ordered Al0.5In0.5GaO3 in R3, rhombohedral / PBEsol / volume 10.2 Å³ per atom
zinc-blende GaSb in F-43m, cubic, -1% biaxial strain in the (001) plane / LDA (remark: doubtful: the gap is so narrow that the bands may be crossed or inverted) / theoretical band gap Eg 0.09 eV; vs observed: unstrained GaSb (zincblende, F-43m): band gap = 0.73 eV (300 K)
Li2ClF in P4/mmm, tetragonal / PBE / a-axis length 3.374 Å / c-axis length 4.640 Å / density ρ 2.149 g/cm³ / average nearest-neighbour interatomic distance 2.320 Å / minimum first-shell distance around Li 2.320 Å / largest Li–ligand distance in the first coordination shell 2.385 Å
AgCu2Al in F-43m, cubic, at 1.5 GPa / PBEsol / DOS near EF (about ±0.2 eV) 0.261 states/eV per atom / average Fermi velocity 12.53 10⁵ m/s
Gd2Co3OsGe4 in P-4m2, tetragonal / PBE+U / formation energy per atom -0.53 eV/atom
ordered Ga0.75In0.125Al0.125N in P-42m, tetragonal, -1% biaxial strain in the (001) plane / PET-OMAD-S (machine-learned potential) / volume 11.6 Å³ per atom
Cs2PtAuF6 in Fm-3m, cubic / revPBE / theoretical band gap Eg 0.00 eV
ordered Hg0.5Zn0.5S in P3m1, trigonal, +1% biaxial strain in the (11-20) plane / PBEsol / out-of-plane strain ε⊥ for the (11-20) orientation -1.054 %
epsilon-Bi2O3, -1% biaxial strain in the (100) plane / PBEsol / largest Bi–ligand distance in the first coordination shell 2.496 Å / out-of-plane strain ε⊥ for the (100) orientation 1.131 %
SrCeO3 in P3m1, trigonal / PBEsol (remark: doubtful) / CBM effective mass 8.49 m₀
ordered Zr0.5Ti0.5GeS4 in Immm, orthorhombic / PBE / a-axis length 7.114 Å / lattice parameter b 8.300 Å / c-axis length 8.477 Å / density ρ 3.588 g/cm³ / average nearest-neighbour interatomic distance 2.392 Å
AgLi2F3 in I4/mmm, tetragonal / PBE / CBM effective mass 0.71 m₀
MgZnTe2 in Cm / PBE+D3 / formation energy per atom -0.67 eV/atom
PtCoNi2Ge2Si2 in Pm, monoclinic, -0.5% biaxial strain in the (010) plane / PET-OMat-S (machine-learned potential) / volume 13.6 Å³ per atom
alpha-GeS, +2% uniaxial strain along [010], other dimensions held / rev-vdW-DF2 / theoretical minimum direct band gap 1.375 eV; vs observed: unstrained GeS (Pnma): smallest direct gap = 1.59 eV (single crystal, 295 K, photoreflectance)
Mg2AsI in R3m, rhombohedral / SCAN / theoretical band gap Eg 1.21 eV